r2SCAN+U gives n = 3 Ruddlesden-Popper Ca4Mn3O10 a V/N of 10.8 Å³ per atom. r2SCAN gives orthorhombic Sc6Ni2Ag in Immm a V/N of 19.9 Å³ per atom. r2SCAN predicts that orthorhombic Fe2HfIn in Pmma has a V/N of 16.7 Å³ per atom. r2SCAN gives monoclinic Sr3Ga10GeO20 in C2/m a V/N of 12.8 Å³ per atom. r2SCAN predicts that Pt3Cu3Ga2 in Pmmm has a V/N of 13.6 Å³ per atom. r2SCAN+U+rVV10 gives Mn2BrCl5 in Amm2 a V/N of 24.2 Å³ per atom. r2SCAN predicts that monoclinic Er2Mo2C3 in C2/m has a V/N of 14.5 Å³ per atom. Experimentally, Er2Mo2C3 (C2/m) has a volume of 14.35 Å³/atom (diffraction). r2SCAN gives orthorhombic Ca3Si4 in Immm a V/N of 22.3 Å³ per atom. r2SCAN+rVV10 gives rhombohedral silver hexafluorophosphate (AgPF6) in R-3m a V/N of 11.4 Å³ per atom. r2SCAN gives Cr2Pd9Te in P4/mmm a V/N of 15.4 Å³ per atom. r2SCAN predicts that orthorhombic BaAuGa2Si in Imm2 has a V/N of 21.8 Å³ per atom. r2SCAN+U+rVV10 predicts that rhombohedral RbCo2RhCl8 in R-3 has a V/N of 23.8 Å³ per atom. r2SCAN predicts that monoclinic Ca2Pt2In3 in C2/m has a V/N of 22.7 Å³ per atom. r2SCAN+U gives cubic Ca6PuO8 in Fm-3m a V/N of 15.0 Å³ per atom. r2SCAN predicts that cubic potassium metaantimonate (KSbO3) in Pn-3 has a V/N of 14.8 Å³ per atom. In the lab, it shows a volume of 14.75 Å³/atom (diffraction). r2SCAN+rVV10 gives orthorhombic La5Sn2Sb2 in Cmce a V/N of 33.0 Å³ per atom. r2SCAN predicts that Sc2Ir2Ga3Ge in Cm has a V/N of 16.7 Å³ per atom. r2SCAN predicts that hexagonal Sc5Mg4 in P63/mcm has a V/N of 23.9 Å³ per atom. r2SCAN+rVV10 predicts that monoclinic C14H10N2OS in Pc has a V/N of 10.1 Å³ per atom. r2SCAN+U gives triclinic LiFeHP2O7 in P-1 a V/N of 10.5 Å³ per atom. r2SCAN+rVV10 gives CsZnScSe3 in Cmcm a V/N of 27.5 Å³ per atom. r2SCAN predicts that ZrCu4Zn4 in I4/mmm has a V/N of 13.9 Å³ per atom. r2SCAN+rVV10 gives triclinic C22H8F14N2O4 in P-1 a V/N of 10.0 Å³ per atom. r2SCAN gives rhombohedral SrRhZnIn in R3m a V/N of 24.3 Å³ per atom. r2SCAN predicts that orthorhombic CaLa2N2 in Immm has a V/N of 22.0 Å³ per atom. r2SCAN gives tetragonal CrMn2Pd9 in P4/mmm a V/N of 14.8 Å³ per atom. r2SCAN gives Li3Pu3SnS8 in R-3m a V/N of 22.4 Å³ per atom. r2SCAN predicts that orthorhombic Sr3PdP4 in Immm has a V/N of 24.6 Å³ per atom. r2SCAN predicts that CoNiRh2 in I-4m2 has a V/N of 12.6 Å³ per atom. r2SCAN gives MnIrGe in P-62m a V/N of 14.7 Å³ per atom. r2SCAN predicts that tetragonal ScCu4Si2 in P42/mnm has a V/N of 13.5 Å³ per atom. r2SCAN predicts that trigonal BiGaSbO6 in P-31c has a V/N of 12.3 Å³ per atom.